{"compound": "Ge3C", "space_group": "P-4m2", "method": "GFN1-xTB (tight binding)", "atomic volume [Å³/atom]": 18.3}
{"compound": "SnZn4SSe4", "space_group": "C2/m", "method": "PBEsol", "average distance from the Zn site to its 6 nearest neighbors [Å]": 2.652}
{"compound": "ScGa2AlO6", "space_group": "Cm", "method": "LDA", "calculated energy gap [eV]": 3.33}
{"compound": "La2NiAlO6", "space_group": "P4/mmm", "method": "PBEsol", "atomic volume [Å³/atom]": 10.8}
{"compound": "Y3InN4", "space_group": "Pm-3m", "system": "lattice parameters set to Sc3InN4 values", "method": "PET-MAD-S 1.6 (machine-learned potential)", "G_H [GPa]": 176.7, "VRH-averaged elastic modulus E [GPa]": 452.6, "C11 [GPa]": 738.8, "C12 [GPa]": 146.6, "C44 [GPa]": 123.4}
{"compound": "t-Se", "system": "ε_biax = +2.4% in the (0001) plane", "method": "PBE+D3(BJ)", "remark": "doubtful", "hole conductivity effective mass (directional harmonic mean) [m_0]": 0.274, "experiment": "unstrained Se (trigonal, P3121): hole mass 1.4 m_e (density-of-states)"}
{"compound": "NiNb2S5", "space_group": "Cmcm", "system": "(010)-plane biaxial strain: -2.25%, cell clamped out of plane", "method": "PBE+D3(BJ)", "density of states within about 0.4 eV of the Fermi energy [states/eV per atom]": 0.296, "strain energy [meV per atom]": 10.82, "average of the two in-plane principal stresses (tension taken as positive) [GPa]": -4.082}
{"compound": "Ge3Si3N8", "space_group": "R3", "method": "PBEsol", "enthalpy of formation [eV/atom]": -0.65}
{"compound": "MoS2", "system": "2D slab", "method": "rev-vdW-DF2", "E_vac − E_CBM [eV]": 4.24}
{"compound": "KLaPt2Sb2", "space_group": "Pmm2", "system": "ε_biax = -1.5% in the (001) plane", "method": "PBE", "length of lattice vector a [Å]": 4.427, "lattice parameter b [Å]": 4.522, "unit-cell parameter c [Å]": 7.982, "ρ_calc [g/cc]": 8.434, "mean NN distance [Å]": 2.884, "smallest first-neighbour distance of potassium [Å]": 3.440}
{"compound": "betaII-Li3VO4", "system": "ε_biax = -0.75% in the (001) plane", "method": "PBEsol", "ε_s": 6.6, "experiment": "unstrained Li3VO4 (Pmn21): static permittivity 6.65 (powder, microwave dielectric measurement)"}
{"compound": "HfTaSe2Te2", "system": "2D slab", "method": "PBEsol", "remark": "doubtful", "electron work function [eV]": 4.40}
{"compound": "Sn3C2Ge", "space_group": "P3m1", "method": "PBEsol", "length of lattice vector a [Å]": 3.749, "unit-cell parameter c [Å]": 19.21, "ρ_calc [g/cc]": 6.432, "mean NN distance [Å]": 2.258, "smallest first-neighbour distance of carbon [Å]": 2.186, "first-shell C bond distance (max.) [Å]": 2.260}
{"compound": "AuHg", "space_group": "P63/mmc", "method": "LDA", "atomic volume [Å³/atom]": 21.3}
{"compound": "rutile TiO2", "system": "ε_biax = +1% in the (001) plane", "method": "Buckingham (force field)", "lowest Γ-point phonon frequency excluding acoustic modes (imaginary reported as negative) [cm^-1]": 159.3}
{"compound": "In2GeSiO7", "space_group": "Cm", "system": "ε_biax = +3.6% in the (001) plane", "method": "SevenNet-0 (machine-learned potential)", "strain energy [meV per atom]": 16.37, "average of the two in-plane principal stresses (tension taken as positive) [GPa]": 5.557}
{"compound": "SnMoSe4", "space_group": "P-6m2", "system": "ε_biax = -1% in the (0001) plane", "method": "rev-vdW-DF2", "strain component in the direction normal to (0001) [%]": 1.086}
{"compound": "AuInSn", "space_group": "P3m1", "method": "PET-OMat-S (machine-learned potential)", "remark": "doubtful: it relaxed to a cell whose proportions differ from the given one's by over 8%", "lowest Γ-point phonon frequency excluding acoustic modes (imaginary reported as negative) [cm^-1]": 71.80}
{"compound": "ZrSnSSe3", "system": "2D slab", "method": "HSEsol", "remark": "doubtful: the gap is so narrow that the bands may be crossed or inverted", "calculated lowest direct band-gap energy E_dir [eV]": 1.064}
{"compound": "CdZn2O3", "space_group": "P3m1", "method": "PET-OMAD-S (machine-learned potential)", "incompressibility [GPa]": 124}
{"compound": "HfZr2MoSi4", "space_group": "Pmmm", "method": "PET-OMAD-S (machine-learned potential)", "atomic volume [Å³/atom]": 16.5}
{"compound": "V6Pd7Ga16", "space_group": "Fm-3m", "method": "PBE", "length of lattice vector a [Å]": 12.27}
{"compound": "rutile GeO2", "space_group": "P42/mnm", "method": "PBEsol", "transverse wave speed c_T in a polycrystalline solid [km/s]": 4.681, "Debye temperature from elastic constants [K]": 732.3, "experiment": "transverse speed of sound 4.9 km/s (rutile, 298 K), Debye temperature 870 K (tetragonal)"}
{"compound": "rock-salt VN", "method": "revPBE", "atomic volume [Å³/atom]": 8.9, "experiment": "volume 8.79 Å³/atom (diffraction)"}
{"compound": "Ga4AlAs5", "space_group": "Cm", "method": "PBE", "enthalpy of formation [eV/atom]": -0.37}
{"compound": "zinc-blende AlP", "space_group": "F-43m", "system": "sheared by +1.12% between the [110] and [001] axes", "method": "r²SCAN", "lowest Γ-point phonon frequency excluding acoustic modes (imaginary reported as negative) [cm^-1]": 437.7}
{"compound": "matlockite-type SrFCl", "space_group": "P4/nmm", "system": "+1.2% biaxial strain in the (001) plane", "method": "PBE", "remark": "doubtful", "hole conductivity effective mass (directional harmonic mean) [m_0]": 1.590}
{"compound": "Ga4SeS3", "space_group": "P3m1", "system": "ε_biax = -1.6% in the (0001) plane", "method": "PBE+D3", "effective mass of electrons [m_0]": 0.61}
{"compound": "LaLuAl2O6", "space_group": "R32", "method": "PBE", "remark": "without LO-TO splitting", "highest Γ-point phonon frequency [cm^-1]": 732}
{"compound": "open-framework Si (Si24)", "space_group": "Cmcm", "system": "ε_biax = -2.25% in the (001) plane", "method": "PBE", "first-shell Si bond distance (max.) [Å]": 2.393, "strain component in the direction normal to (001) [%]": 1.330}
{"compound": "fluorite-type CoSi2", "method": "PBEsol", "ρ_calc [g/cc]": 5.059, "mean NN distance [Å]": 2.306, "length of lattice vector a [Å]": 5.327, "minimum nearest-neighbour distance for Co [Å]": 2.306, "experiment": "density 4.9 g/cm³ (300 K), a = 5.364 Å (cubic)"}
{"compound": "Ti2SiGe", "space_group": "Pmmm", "system": "sheared by +2.25% between the [001] and [010] axes", "method": "PBEsol", "density of states within about 0.2 eV of the Fermi energy [states/eV per atom]": 0.567, "strain energy [meV per atom]": -0.721, "stress in shear [GPa]": -0.575}